First-principles data

Compound	Space group	Theory	V/N [Å^3/atom]	observed
ScCo3C	Pm-3m	r2SCAN meta-GGA	11	-
MgCdBr4	C2/m	HSE06 hybrid DFT	33	-
Eu3Pb7	Cmmm	r2SCAN meta-GGA	30	-
Sc4Sb3Te	Cmmm	r2SCAN+rVV10	25	-
MgCN2	R-3m	HSEsol	11	-
CaLaGa3OS6	P21	r2SCAN meta-GGA	22	-
ZrMoN	P4/nmm	OFR2	13	-
SrZn2As2	P-3m1	r2SCAN+rVV10	22	-
ZnSnBiAs	R3m	r2SCAN+rVV10	30	-
NdNiGe2	Cmcm	r2SCAN meta-GGA	19	-
ZnMoO4	C2/m	r2SCAN+U	13	ZnMoO4 (P-1): volume 14.27 Å³/atom (diffraction)
NiSi2	Fm-3m	r2SCAN meta-GGA	13	volume 13.17 Å³/atom (diffraction)
SrMg15Te8S8	C2	HSEsol	28	-
CeFe2Si2	I4/mmm	r2SCAN meta-GGA	16	-
wurtzite-derived MgGeN2	-	r2SCAN meta-GGA	12	-
Mg2GaPN4	Pmn21	r2SCAN meta-GGA	11	-